When La₂ScSnN (#123) is calculated with DFT-PBEsol, the calculated band gap is 0.00 eV.
When KMg₄SbBi₂ (#123) (ε_[001] = +2.4%, uniaxial) is calculated with LAK, the calculated smallest direct gap is 1.043 eV.
We ran MACE-MPA-0 (machine-learned potential) on Na₂AgAuTe₂ (#187) and found that its shear modulus (Hill average) is 9.11 GPa, its Young's modulus (Hill average) is 24.80 GPa, its elastic constant C11 is 80.80 GPa, its elastic constant C12 is 54.86 GPa, its elastic constant C13 is 13.05 GPa and its elastic constant C33 is 22.43 GPa.
We ran hybrid DFT (HSE06) on In4AlGaP2As4 (Cm) (-0.75% biaxial strain in the (001) plane) and found that its calculated smallest direct gap is 1.006 eV, its energy relative to the unstrained cell is 1.327 meV/atom and its mean in-plane stress, positive in tension is -1.115 GPa.
When NbRu3 (R-3m) is calculated with WC, the calculated band gap is 0.00 eV. Experimentally, NbRu3 (phase not stated) has a band gap of 0 eV (a metal, no gap).
We ran SCAN+rVV10 on TaGa₂Al (#119) and found that its volume is 15.3 Å³ per atom.
When CoPd₃Si₈ (#221) is calculated with DFT-PBEsol, the density of states within about 0.4 eV of the Fermi level is 0.258 states/eV per atom.
We ran PET-MAD-S 1.6+D3(BJ) (machine-learned potential) on Sn3S4Se2 (C2/m) and found that its formation energy is -0.54 eV per atom.
When YMoO3 (Pnma) is calculated with PBEsol+DMFT (remark: not the ground state), the largest lasting moment of a d shell in the paramagnet is 2.642 μB and the largest instantaneous moment of a d shell is 2.839 μB.
We ran DFT-PBEsol on Y₃InS₆ (#146) and found that its mean electron effective mass is 0.85 electron masses.
We ran r2SCANh on Ga₇P₃As₃Sb (#160) (ε_[0001] = +1.2%, uniaxial) and found that its volume is 22.5 Å³ per atom.
When NiCuAl₂ (#187) is calculated with DFT-PBEsol, the elastic constant C13 is 94.38 GPa, the elastic constant C33 is 290.4 GPa, the elastic constant C44 is 81.28 GPa, the Drude plasma energy (mean over directions) is 6.111 eV, the Drude plasma energy (in the basal plane) is 5.450 eV and the Drude plasma energy (along c) is 7.254 eV.
When zinc-blende BP (#216) (ε_[001] = -1.2%, uniaxial) is calculated with GFN1-xTB (tight binding), the calculated smallest direct gap is 3.030 eV. In the lab, BP (F-43m) shows a smallest direct gap of 4.25 eV (film, photo- and electroreflectance).
When YNbN2 (P63/mmc) is calculated with PET-OMAD-S (machine-learned potential), the elastic constant C44 is 167.7 GPa, the Poisson's ratio (Hill average) is 0.224, the longitudinal speed of sound in a polycrystal is 7.674 km/s, the transverse speed of sound in a polycrystal is 4.576 km/s and the elastic Debye temperature is 660.5 K.
When CsK₂Br₃ (#71) is calculated with DFT-PBEsol, the calculated smallest direct gap is 4.246 eV.
We ran DFT-PBEsol on 2H-SiC (+0.8% (11-20) biaxial strain) and found that its lowest optical phonon at the zone centre (negative if imaginary) is 253.0 cm⁻¹, its mean electronic relative permittivity is 7.188 and its long-wavelength refractive index (mean over directions) is 2.681. Measurements on unstrained SiC (2H, P63mc) find a refractive index of 2.6686 (at 500 nm). Measurements on unstrained SiC (P63mc) find an electronic permittivity of 6.51 (in the basal plane, long-wavelength limit of Cauchy fit to measured indices).